DFT results

* c-BAs, (110) face, 6.8 Å thick film: LAK ionization potential 5.57 eV
* ordered Hf0.5Zr0.5S0.5Se1.5 (space group Cm), freestanding sheet, 1-layer-thick film: HSE06@PBE ionization potential 6.16 eV
* Rb2SrSn2Se4 (space group C2/m), (100) face, 7.9 Å thick film: HSE06 ionization potential 5.04 eV
* SrO3 (space group Aea2), (100) face, 11.7 Å thick film: r2SCAN+SOC ionization potential 4.29 eV
* SrAl2Te4, slab model of the (100) surface, slab thickness of about 12 Å, indexed in the ordered cell, Te atoms nearest the surface replaced with Se: HSE06 ionization potential 5.89 eV
* LuBiO4 (space group C2/c), (010) surface, 5.5 Å film: PBEsol+D3(BJ) ionization potential 6.83 eV
* Sn3TeSe8 (space group R-3m), freestanding sheet, number of layers: 2: r²SCAN ionization potential 5.74 eV
* SrGaP (space group Pnma), (110) face, 7.7 Å thick film: HSE06 ionization potential 3.18 eV
* Ga5NP3As (space group R3m), (11-20) face, 5.6 Å thick film: r²SCAN ionization potential 5.42 eV
* ordered SnS0.5Se0.5 (space group Pmc21), freestanding sheet, number of layers: 4: HSE06@PBE (remark: doubtful) ionization potential 4.61 eV
* TiO2 (space group Pnma), (001) face, 18.1 Å thick film: WC ionization potential 6.58 eV; vs lab value: TiO2 (P42/mnm): ionisation energy = 7.36 eV (single crystal, (001) face, photoelectron spectroscopy)
* ordered CdS0.2Se0.2Te0.6 (space group Cm), (010) face, 4.4 Å thick film: HISS ionization potential 6.37 eV
* RbMgAgTe2 (space group I-4m2), (100) face, 11.2 Å thick film: PBEsol ionization potential 3.86 eV
* PoHgSe2 (space group C2/m), freestanding sheet, number of layers: 4: rVV10 ionization potential 5.04 eV
* NiSiO3 (space group C2/c), (001) face, 4.9 Å thick film: r²SCAN (remark: doubtful: the cells may differ in a second way, such as a distortion that only some of them made, so their differences needn't come from the stated change) ionization potential 6.00 eV
* MgHgZn2Te4 (space group P3m1), (11-20) surface, 6.6 Å film: r²SCAN ionization potential 5.63 eV